First-principles data

AgNCO (P2$_1$/m, No. 11) was studied in r2SCAN+D3(BJ) (remark: doubtful), where its a-axis lattice constant equals 3.693 Å. Measurements on AgNCO (P21/m) find a = 5.474, b = 6.378, c = 3.417 Å (neutron powder diffraction, on the paper's own axes).

V$_{Hg}^{0}$ in Tl$_2$HgSiSe$_4$ (I-42m, No. 121) (32-atom supercell, referenced to the pure elements) was studied in DFT-HSE06 (remark: doubtful: it includes the strain energy of another functional's geometry), where its formation energy E$_f$ equals 2.56 eV.

Li$_{Au}$ (site 1 of 2) in AuAg$_2$ (P-62m, No. 189) (1 in every 9 substituted) was studied in r2SCAN-L, where its average DOS within approximately ±0.4 eV of the Fermi level equals 0.266 states/eV per atom.

Within DFT (LDA), the (100) Y$_4$SiAs$_2$Se surface (I-4m2, No. 119) (14.3 Å thick film) is found to have an average DOS within approximately ±0.2 eV of the Fermi level of 0.176 states/eV per atom.

Within r2SCAN+rVV10, CrAlF$_6$ (P-31c, No. 163) is found to have a highest spin moment of any atom of 2.555 μ_B.

Within DFT-HSE06, the (10-10) surface of Mo2GaC MAX phase (P63/mmc) (5.3 Å film) (remark: doubtful: it includes the strain energy of another functional's geometry) is found to have a γ$_{surf}$ of 2.64 J/m2.

Mo$_{Ta}^{0}$ in Zr$_2$Ta$_2$MoC$_5$ (C2/m, No. 12) (30-atom supercell, referenced to the pure elements) was studied in DFT-r2SCAN, where its formation energy E$_f$ equals 1.58 eV.

Within DFT-r2SCAN, the (10-10) surface of ThIrAl (P-62m) (6.2 Å film) is found to have a workfunction of 2.73 eV.